DFT results

titanium tin platinum sulfide TiSnPtS₆ (R3, rhombohedral), 2D form, 3-layer stack by DFT-LDA (remark: doubtful: the cells may differ in a second way, such as a distortion that only some of them made, so their differences needn't come from the stated change) → E_vac − E_CBM 5.97 eV
SiGe(100) slab (Pnnm, orthorhombic), H-terminated 11.1 Å slab by GGA-PBEsol (remark: doubtful: the cell's symmetry or starting geometry may have kept it from a lower structure) → excess energy per unit surface area vs. the bulk and free H₂ molecules 0.534 J/m2
Pb₄CdSeS₂Te₂ (C2/m, monoclinic) by HSE06 hybrid DFT → mixing enthalpy with respect to R3̄m Pb₄CdSe₃Te₂ and R3̄m Pb₄CdS₃Te₂ 0.149 meV per atom
strontium thioaluminate (Cccm, orthorhombic), neutral O interstitial (Oᵢ), 28 atoms per supercell by r2SCAN meta-GGA → largest host-atom relaxation distance 0.615 Å
vanadium(IV) oxide(100) slab (P1̄, triclinic), 4.6 Å thick film by r2SCAN meta-GGA → mean nearest-neighbour distance 1.702 Å, film thickness measured between the outermost atomic centers 2.851 Å, separation of the closest pair of atoms 1.678 Å
Pd₆CuSn₂ intermetallic (P4₂/mnm, tetragonal), Ni-for-Pd substitution (Ni(Pd)) (13-fold site), site fraction 1/24 by r2SCAN meta-GGA → lattice parameter a 8.167 Å, cell length c 4.177 Å, average of the 13 shortest interatomic distances from the doping site 2.792 Å, ΔV_atom/V_atom -0.743 %
aluminum tin telluride Al₂SnTe (I4̄2d, tetragonal) by GGA-PBEsol → second-order elastic constant C33 67.84 GPa, second-order elastic constant C44 29.23 GPa, maximum phonon frequency at Γ (simulation cell) 333.6 cm⁻¹, Poisson's ratio (Hill) 0.282, speed of sound (longitudinal, polycrystalline) 4.286 km/s, transverse acoustic velocity vT in polycrystalline form 2.360 km/s
Hf3Zr2MnGaSb2 (Amm2) by PET-OMat-S (machine-learned potential) → Debye temperature derived from elastic moduli 262.3 K
hafnium zirconium aluminum nitride HfZr₂AlN (Cmcm, orthorhombic) by HISS → cell volume per atom 17.0 Å³ per atom
MnBi₂GeS₆ (R3, rhombohedral) by HSE06 hybrid DFT (remark: not the ground state; doubtful: the moment doesn't fit the electron count, so bands are partly filled on this k-mesh) → calculated largest gap near EF 0.361 eV, calculated electronic gap between occupied and empty levels 0.000 eV, largest on-site spin moment 3.909 μB
TaMoN (P4/nmm), La substituting for Ta, 1 in 8 by GGA-PBEsol → substitution energy E_sub 1.67 eV
niobium tungsten molybdenum sulfide Nb₂WMoS₈ (Pm, monoclinic), Sb-for-Nb substitution (Sb(Nb)) (site 1 of 2), site fraction 1/4 by r2SCAN+D3(BJ) → lattice parameter a 5.763 Å, b lattice parameter 3.296 Å, cell length c 12.20 Å, average of the 6 shortest interatomic distances from the doping site 2.573 Å, ΔV_atom/V_atom 3.204 %
gold antimonide AuSb (Fm3̄m, cubic), (110) face, 8.0 Å thick film by BEEF-vdW (remark: doubtful) → DOS near EF (about ±0.2 eV) 0.507 states/eV per atom
strontium indium aluminum germanide SrInAlGe₂ (P3m1, trigonal) by GGA-PBEsol → DOS near EF (about ±0.2 eV) 0.129 states/eV per atom, Hill shear modulus 29.81 GPa, VRH Young's modulus 75.16 GPa, second-order elastic constant C11 104.9 GPa, second-order elastic constant C12 35.99 GPa, second-order elastic constant C13 27.81 GPa
yttrium tungsten oxide YWO₄ (C2/c, monoclinic), (010) face, 5.5 Å thick film by DFT-LDA (remark: doubtful: the cell's symmetry or starting geometry may have kept it from a lower structure) → work function Φ 3.50 eV
strontium iridium nitride Sr₂IrN₂ (I4/mmm, tetragonal), (001) face, 18.6 Å thick film by GGA-PBEsol → work function Φ 1.77 eV
La8P4S3 (C2/m) by r2SCAN meta-GGA → compression modulus 70 GPa
TaV₅ intermetallic (P2/m, monoclinic) by PET-OMAD-S (machine-learned potential) → cell volume per atom 13.8 Å³ per atom
Y4SiGeS2 (I-4m2), (100) surface, 14.1 Å film by GGA-PBEsol → surface energy σ 0.83 J/m2
W₆Se₃S (Amm2, orthorhombic) by optB88-vdW (remark: doubtful: it includes the strain energy of another functional's geometry) → ΔEf 0.12 eV atom⁻¹
Zr5NiPt2 (P-4m2) by EAM (force field) → cell volume per atom 19.9 Å³ per atom
double perovskite Ba₂NiOsO₆, La-for-Ba substitution (La(Ba)), site fraction 1/8 by r2SCAN meta-GGA → lattice parameter a 8.014 Å, average of the 12 shortest interatomic distances from the doping site 2.740 Å, ΔV_atom/V_atom -0.812 %
In₅P₂AsSb₂(100) slab (Imm2, orthorhombic), 8.7 Å thick film by r2SCAN meta-GGA → mean nearest-neighbour distance 2.607 Å, film thickness measured between the outermost atomic centers 7.573 Å, separation of the closest pair of atoms 2.524 Å
Y₅Ag intermetallic (P4/mmm, tetragonal), Sc-for-Y substitution (Sc(Y)) (site 1 of 3), site fraction 1/20 by MS-PBEl (remark: doubtful: it includes the strain energy of another functional's geometry) → substitution energy E_sub 0.11 eV
iron cobalt germanide Fe₂Co₃Ge (P3̄m1, trigonal), neutral Ge vacancy (V(Ge)), relative to the pure elements, supercell of 36 atoms by SevenNet-l3i5 (machine-learned potential) → formation enthalpy 2.23 eV
W₄Re₃MoSn₄ intermetallic (Amm2, orthorhombic) by r2SCAN+rVV10 → ΔEf 0.09 eV atom⁻¹
Sc2H2ClBr3 (P3m1), Se substituting for Br (site 3 of 3), 1 in 12 by r2SCAN+D3(BJ) → lattice parameter a 3.562 Å, cell length c 13.49 Å, average of the 6 shortest interatomic distances from the doping site 2.677 Å, ΔV_atom/V_atom -0.436 %
rhombohedral Ba₂BiTaO₆ by DFT-LDA → calculated largest gap near EF 2.518 eV, calculated electronic gap between occupied and empty levels 2.518 eV; vs experiment: Ba2BiTaO6 (R-3): band gap = 3.2 eV (film, 40 nm, optical absorption)
Y2Ni2Te (P-6m2) by GGA-PBEsol → compression modulus 86 GPa
Pd₅Sn intermetallic (R32, rhombohedral), (101̄0) face, 4.2 Å thick film by r2SCAN meta-GGA → DOS near EF (about ±0.2 eV) 0.977 states/eV per atom
magnesium platinum gallium germanide Mg₄Pt₂GaGe (P6̄m2, hexagonal), (112̄0) face, 4.4 Å thick film by GGA-PBEsol → surface energy σ 1.13 J/m2
cesium sodium vanadium oxide Cs₂NaVO₄ (P2₁/m, monoclinic) by GGA-PBEsol → calculated largest gap near EF 3.978 eV, calculated electronic gap between occupied and empty levels 3.978 eV